Compound & Space group & Case & Theory & Remark & Top optical phonon [cm-1] & expt. \\
\hline
Li2TeI6 & No. 162 & - & r2SCAN+D3(BJ) & without LO-TO splitting & 239 & - \\
NbLa2KO6 & No. 12 & +1% biaxial strain parallel to (001) & PET-MAD-S 1.6 (machine-learned potential) & without LO-TO splitting & 759 & - \\
Ir2B & No. 58 & - & HSE & without LO-TO splitting & 639 & - \\
WZr5 & No. 12 & - & GGA-PBEsol & without LO-TO splitting & 198 & - \\
WMoPt2 & P4/mmm & on the lattice of WMoRh2 & DFT-LDA & without LO-TO splitting & 257 & - \\
InLiCs2Cl6 & No. 164 & ε_[1-100] = -0.75%, uniaxial & HSE & without LO-TO splitting & 325 & unstrained InLiCs2Cl6 (R-3m): highest zone-centre phonon = 321 cm⁻¹ (powder, Raman) \\
Cd5HgS5Se & P3m1 & - & GGA-PBEsol & without LO-TO splitting & 292 & - \\
Cd3HgSTe3 & No. 160 & - & Stillinger-Weber (force field) & without LO-TO splitting & 334 & - \\